Q: What does EAM (force field) give for the Ag-Al compound AgAl₇ in P6̄m2, #187?
A: The bulk modulus K is 88 GPa.

Task: estimate the GGA-PBE result for Lu₂PN in P4/mmm, #123.
Answer: ρ 9.352 g/cm^3, average nearest-neighbor distance 2.592 Å, unit-cell parameter a 3.666 Å, c lattice constant 5.217 Å and average Lu-site bond length (6 nearest neighbors) 2.598 Å

Q: What does r²SCAN give for MgPdF₄ (magnesium palladium fluoride) in Cmmm, #65?
A: The theoretical band gap is 0.00 eV.

Task: estimate the PBE+U result for Li₃MgV₈O₁₆ (lithium magnesium vanadium oxide) in Cm, #8.
Answer: volume per atom 10.9 Å³ per atom

Q: What does MACE-MPA-0 (machine-learned potential) give for K₂BiNbO₆ (potassium bismuth niobium oxide) in Pmm2, #25 (remark: without LO-TO splitting)?
A: The highest phonon wavenumber at q = 0 (without LO–TO splitting) is 666 cm^-1.

Q: What does GGA-PBEsol give for NbWV₂O₈ (niobium tungsten vanadium oxide) in Cmm2, #35 (ε_biax = +2.4% in the (100) plane)?
A: The magnetic moment is 0.24 Bohr magnetons per atom.

Q: What does r²SCAN give for NbWCr2N2 in P4/nmm (+0.75% biaxial strain in the (100) plane)?
A: The volume per atom is 10.9 Å³ per atom.

Q: What does DFT-LDA give for LaAlGa2O6 in R3?
A: The heat of formation is -2.74 eV per atom.

Task: estimate the GFN1-xTB (tight binding) result for GeSi₁₁ in P4̄m2, #115.
Answer: volume per atom 22.2 Å³ per atom

Task: estimate the GGA-PBEsol result for a two-dimensional crystal of Hf₃VSe₈ (hafnium vanadium selenide) (remark: doubtful).
Answer: unit-cell parameter a 7.191 Å, average nearest-neighbor distance 2.571 Å, thickness d from the bottommost to the topmost atom 3.259 Å, minimum first-shell coordination distance d_min of V 2.523 Å and longest V–neighbour distance in the first coordination sphere 2.523 Å

Experiment gives MgNb2O6 (Pbcn) a highest zone-centre phonon of 906.8 cm⁻¹ (powder, doped, Raman).
Task: estimate the MACE-MPA-0 (machine-learned potential) result for magnesium metaniobate (MgNb₂O₆) in P4̄2₁m, #113 (remark: without LO-TO splitting).
Answer: highest phonon wavenumber at q = 0 (without LO–TO splitting) 853 cm^-1

Task: estimate the r²SCAN result for NaSrIn₃P₄ (sodium strontium indium phosphide) in P4̄3m, #215.
Answer: unit-cell parameter a 6.293 Å, ρ 3.857 g/cm^3, average nearest-neighbor distance 2.656 Å, minimum first-shell coordination distance d_min of Na 2.599 Å and longest Na–neighbour distance in the first coordination sphere 2.599 Å